First-principles data

In experiments on PbTiO3 (I4/m) at ambient pressure, a = 12.385, c = 3.82 Å (293 K, synchrotron powder diffraction). In experiments on PbTiO3 (tetragonal perovskite, P4mm) at ambient pressure, the density is 7.97 g/cm³. DFT-r2SCAN gives pre-perovskite PbTiO3 (space group I4/m) (at 10 GPa) a unit-cell edge length a of 11.78 Å, a unit-cell edge length c of 3.774 Å, a mass density of 7.682 g/cc, a mean distance to the closest neighbouring atom of 1.903 Å, a shortest O–neighbor distance in the first coordination shell of 1.767 Å and a longest center-to-vertex distance in the O coordination polyhedron of 1.940 Å. DFT-HSE06 gives W2Rh2CoAl5 (space group P-1) (C2/m order) a DOS within ~0.4 eV of E_F of 0.296 states/eV per atom. AM05 gives zinc-blende HgSe (space group F-43m) (+2.4% shear strain between [110] and [001]) a strain-induced change in total energy of 1.039 meV atom⁻¹ and a shear stress of 0.480 GPa. DFT-PBEsol predicts that Pu2Pt2Pb (space group P4/mbm) has a DOS within ~0.2 eV of E_F of 3.096 states/eV per atom, a spin polarisation in the vicinity of the Fermi level of 87.32 %, a VRH shear modulus G of 36.83 GPa, a Hill Young's modulus E_H of 99.54 GPa, an elastic modulus C11 of 152.8 GPa and an elastic modulus C12 of 90.12 GPa.